With r2SCAN meta-GGA, we obtain for CdPd intermetallic (P-6m2, hexagonal) a DOS within ~0.2 eV of EF of 0.364 states/eV per atom, a ⟨vF⟩ of 8.650 10⁵ m/s, a Drude ħω_p (rms average over x, y and z) of 6.807 eV, a basal-plane Drude plasma energy ħω_p of 6.519 eV, a c-axis Drude plasma frequency of 7.347 eV and a ρ × λ (directional average) of 10.26 10⁻¹⁶ Ω m².

With DFT (PBEsol), we obtain for ordered LaAs0.75P0.25 (Pm-3m, cubic) a ρ of 6.002 g/cm^3, an average nearest-neighbor distance of 3.039 angstrom, a lattice parameter along the a axis of 6.077 angstrom, a mean P–neighbor distance (6 nearest neighbors) of 3.039 angstrom and a mean As–neighbor distance (6 nearest neighbors) of 3.039 angstrom.

In the lab, Cu (Fm-3m) shows a volume of 11.83 Å³/atom (diffraction). With EAM (force field), we obtain for Cu (copper) a cell volume per atom of 11.8 Å³/atom.

Calculations on B1 zirconium monocarbide (+2.25% biaxial strain in the (001) plane) with rev-vdW-DF2 yield a DOS within ~0.2 eV of EF of 0.152 states/eV per atom, a ⟨vF⟩ of 5.498 10⁵ m/s, an energy relative to the unstrained structure of 20.57 meV per atom and a mean in-plane stress σ∥ (positive = tensile) of 10.81 GPa.

Calculations on Ba2N (dibarium nitride) (R-3m, rhombohedral) (+3% biaxial strain in the (0001) plane, other dimensions held) with optB88-vdW yield a DOS within ~0.2 eV of EF of 0.523 states/eV per atom, a ⟨vF⟩ of 3.165 10⁵ m/s and a mean in-plane stress σ∥ (positive = tensile) of 2.150 GPa.

With PET-OMAD-S (machine-learned potential), we obtain for ordered Mg0.5Zn0.5Te (R3m, rhombohedral) (remark: without LO-TO splitting) a highest optical phonon frequency at Γ of 261 1/cm.

With DFT-LDA, we obtain for NiCuAl intermetallic (P3m1, trigonal) a heat of formation of -0.15 eV atom⁻¹.

When ZnO (P63mc) is measured, the band gap is 3.37 eV (wurtzite). With DFT-LDA, we obtain for ZnO (zinc(II) oxide) a calculated bandgap of 0.75 eV.

Experimentally, KBr (Fm-3m) at ambient pressure has a band gap of 7.5 eV. With DFT (PBE), we obtain for rock salt potassium bromide (at 1.5 GPa) a calculated min. direct gap of 4.554 eV.

Calculations on BN (boron nitride) (Fmm2, orthorhombic) (at 2 GPa) with rev-vdW-DF2 yield a longest B bond length in the first coordination shell of 1.448 angstrom and a volume strain εV of -4.768 %.

With DFT (PBEsol), we obtain for Li2F (lithium fluoride) (P-3m1, trigonal) a ρ0 × λ (∥ c) of 214.8 10⁻¹⁶ Ω m².

Calculations on Cu3Au-type Cu3Pt (+1.5% biaxial strain in the (111) plane) with r2SCAN meta-GGA yield a softest optical mode frequency at q = 0 (negative if unstable) of 128.8 1/cm.

Calculations on TaTiC2 (P-4m2) with DFT (PBEsol) yield a cell volume per atom of 13.3 Å³/atom.

In experiments on unstrained SnS2 (CdI2 type, P-3m1), the smallest direct gap is 2.88 eV (single crystal, forbidden direct transitions, optical absorption). Calculations on berndtite (tin(IV) sulfide) (P-3m1, trigonal) (+1% biaxial strain in the (0001) plane) with DFT-LDA yield a calculated min. direct gap of 1.207 eV.

With WC, we obtain for Ca2N (dicalcium nitride) (R-3m, rhombohedral) an in-plane ρ0 × λ (⊥ c) of 22.42 10⁻¹⁶ Ω m² and a ρ0 × λ (∥ c) of 310.6 10⁻¹⁶ Ω m².

Calculations on Ru (ruthenium metal) with SCAN yield a DOS within ~0.2 eV of EF of 0.724 states/eV per atom and a ⟨vF⟩ of 7.223 10⁵ m/s.

With HSE06 hybrid DFT, we obtain for perovskite potassium magnesium trifluoride (Pm-3m, cubic) (+0.8% biaxial strain in the (001) plane) a calculated bandgap of 9.43 eV.

In the lab, unstrained BaTiO3 (R3m) shows a volume of 12.84 Å³/atom (diffraction). Calculations on rhombohedral BTO (R3m, rhombohedral) (-3% uniaxial strain along [0001]) with PET-MAD-S 1.6 (machine-learned potential) yield a cell volume per atom of 12.7 Å³/atom.

Calculations on BGaP2 (P-4m2, tetragonal) with MS2 yield a cell volume per atom of 15.8 Å³/atom.

With r2SCAN meta-GGA, we obtain for AsInNY (P3m1, trigonal) a ρ of 5.334 g/cm^3, an average nearest-neighbor distance of 2.320 angstrom, a lattice parameter along the a axis of 4.052 angstrom, a c-axis length of 6.408 angstrom and an average of the 3 shortest interatomic distances from the Y site of 2.357 angstrom.

Experiment gives unstrained Mg2Si (fluorite, Fm-3m) a smallest direct gap of 2.1 eV (Γ15 to Γ1 transition, from optical spectra). With HSE06 hybrid DFT, we obtain for β-magnesium silicide (+1.5% uniaxial strain along [001]) a calculated min. direct gap of 2.507 eV.

In experiments on TiN (Fm-3m), the volume is 9.51 Å³/atom (diffraction). With SevenNet-l3i5 (machine-learned potential), we obtain for rock-salt TiN (Fm-3m) a cell volume per atom of 9.6 Å³/atom.

With optB88-vdW, we obtain for rock salt strontium selenide (-3.6% biaxial strain in the (001) plane) an energy relative to the unstrained structure of 33.72 meV per atom and a mean in-plane stress σ∥ (positive = tensile) of -5.326 GPa.

Experimentally, unstrained GeTe (R3m) has a shear modulus of 20 GPa (resonant ultrasound spectroscopy at room temperature) and a Young's modulus of 50.9 GPa (resonant ultrasound spectroscopy at room temperature). Calculations on alpha-germanium monotelluride (+1.5% biaxial strain in the (0001) plane) with DFT (PBEsol) yield a Voigt–Reuss–Hill shear modulus of 26.41 GPa, a Hill-averaged Young's modulus of 65.30 GPa, a stiffness matrix element C11 of 99.14 GPa, a stiffness matrix element C12 of 15.43 GPa and a stiffness matrix element C13 of 24.18 GPa.